Computed values

formula & space group & system & expt. & theory & remark & result \\
\hline
Al$_2$MnB$_6$ & R$\bar{3}$m & - & - & r2SCAN & doubtful: it includes the strain energy of another functional's geometry & formation energy from the elements -0.10 eV per atom \\
PbBr2 & Cmce & - & - & rev-vdW-DF2 & without LO-TO splitting & highest-frequency Γ mode without LO–TO splitting 144 cm-1 \\
ordered CoGe$_{0.5}$Si$_{0.5}$ & P2$_1$/c & - & - & PBE & doubtful & N(E) within ~0.4 eV of E$_F$ 0.651 states/eV per atom \\
zinc-blende GaN & - & -1.2% biaxial strain in the (001) plane & unstrained GaN (zincblende, F-43m): band gap 3.28 eV (0 K) & HSE06@PBE & - & computed band gap 3.07 eV \\
ZnPbTe$_2$ & P$\bar{6}$m2 & - & - & PBE+D3(BJ) & - & lattice parameter along the a axis 4.329 Å; c-axis lattice parameter 17.89 Å; density 6.036 g/cm³; avg. NN distance r$_{NN}$ 2.788 Å; distance from zinc to the closest atom in its first coordination shell 2.563 Å; maximum first-shell bond length around zinc 2.563 Å \\
AlGaIn2Sb4 & No. 160 & - & - & SevenNet-l3i5 (machine-learned potential) & - & formation energy from the elements -0.12 eV per atom \\
Pt$_2$CoFeB$_2$ & Fmm2 & - & - & PET-OMat-S (machine-learned potential) & - & lowest zone-center optical phonon frequency (negative if imaginary) -79.52 cm-1 \\
rock-salt InTe & - & at 4 GPa & InTe (Fm-3m) at ambient pressure: volume 29.22 Å³/atom (diffraction) & PBEsol & - & cell volume per atom 27.3 A^3/atom \\
Ga$_2$BiLaO$_6$ & P4/mmm & - & - & SevenNet-l3i5 (machine-learned potential) & - & B$_0$ 183 GPa \\
h-BN & P6$_3$/mmc & +2.25% shear strain between [1-100] and [11-20] & - & rev-vdW-DF2 & - & lowest zone-center optical phonon frequency (negative if imaginary) 34.57 cm-1 \\
ReMoS$_4$ & - & freestanding sheet, +0.75% biaxial strain in its plane & - & PBEsol & - & N(E) within ~0.2 eV of E$_F$ 0.519 states/eV per atom; E$_{strained}$ − E$_{unstrained}$ 1.055 meV/atom; mean in-plane stress (σ$_{xx}$ + σ$_{yy}$)/2 (negative in compression) 0.838 N/m \\
TiWAl4 & Amm2 & - & - & PBEsol & - & cell volume per atom 15.2 A^3/atom \\
TiHfSr$_2$O$_6$ & Amm2 & +3% biaxial strain in the (100) plane & - & PBE & - & E$_{strained}$ − E$_{unstrained}$ 15.26 meV/atom; average in-plane normal stress (+ tensile, − compressive) 5.488 GPa \\
AlIn$_2$P$_2$As & Cm & - & - & r2SCAN & - & reciprocal of the direction-averaged inverse hole effective mass 0.226 m_e \\
ordered Sr$_{0.5}$Ca$_{0.5}$O & P$\bar{6}$m2 & - & - & PBEsol & - & lattice parameter along the a axis 3.412 Å; c-axis lattice parameter 5.984 Å; density 4.395 g/cm³; avg. NN distance r$_{NN}$ 2.454 Å; distance from calcium to the closest atom in its first coordination shell 2.434 Å; maximum first-shell bond length around calcium 2.434 Å \\
AlScO$_3$ & R3m & - & - & GW (G0W0 from PBE) & - & computed band gap 6.42 eV \\
Zr$_3$GeO$_8$ & Pmmm & +3% uniaxial strain along [010] & - & LAK & - & reciprocal of the direction-averaged inverse hole effective mass 2.250 m_e; E$_{strained}$ − E$_{unstrained}$ 11.24 meV/atom; uniaxial normal stress (compression negative) 9.827 GPa \\
LiCsH$_4$SO$_5$ & Cm & -3% biaxial strain in the (001) plane & unstrained LiCsH4SO5 (Cm): volume 12.84 Å³/atom (diffraction) & PBE & - & cell volume per atom 12.9 A^3/atom \\
Al$_2$Sr$_4$PN & Amm2 & on the lattice of Sr4In2PN & - & r2SCAN & - & avg. NN distance r$_{NN}$ 2.817 Å; mean distance between the aluminum site and the 2 closest atoms 3.047 Å \\
Pd$_5$PtFe$_6$ & P4/mmm & -0.8% uniaxial strain along [100] & - & EAM (force field) & - & E$_{strained}$ − E$_{unstrained}$ 0.402 meV/atom; uniaxial normal stress (compression negative) -1.212 GPa \\
LaGeAlTiO6 & F-43m & - & - & PBE & without LO-TO splitting & highest-frequency Γ mode without LO–TO splitting 809 cm-1 \\
HgNdMgNa & F$\bar{4}$3m & - & - & SevenNet-l3i5 (machine-learned potential) & not the ground state & polycrystalline shear modulus in the Voigt-Reuss-Hill approximation 3.91 GPa; VRH-averaged elastic modulus E 11.35 GPa; elastic constant C$_{11}$ 37.77 GPa; elastic constant C$_{12}$ 37.11 GPa; elastic constant C$_{44}$ 11.50 GPa \\
AlNiRuTa & P4mm & - & - & PBEsol & - & N(E) within ~0.2 eV of E$_F$ 0.873 states/eV per atom; avg. Fermi velocity v$_F$ 3.129 10⁵ m/s; polycrystalline shear modulus in the Voigt-Reuss-Hill approximation 61.16 GPa; VRH-averaged elastic modulus E 167.2 GPa; elastic constant C$_{11}$ 268.2 GPa; elastic constant C$_{12}$ 147.3 GPa \\
AlScLa$_2$O$_6$ & P4/mmm & - & - & PBEsol & - & lowest zone-center optical phonon frequency (negative if imaginary) -130.5 cm-1; relative permittivity ε$_r$ (electronic contribution, averaged over directions) 5.260 \\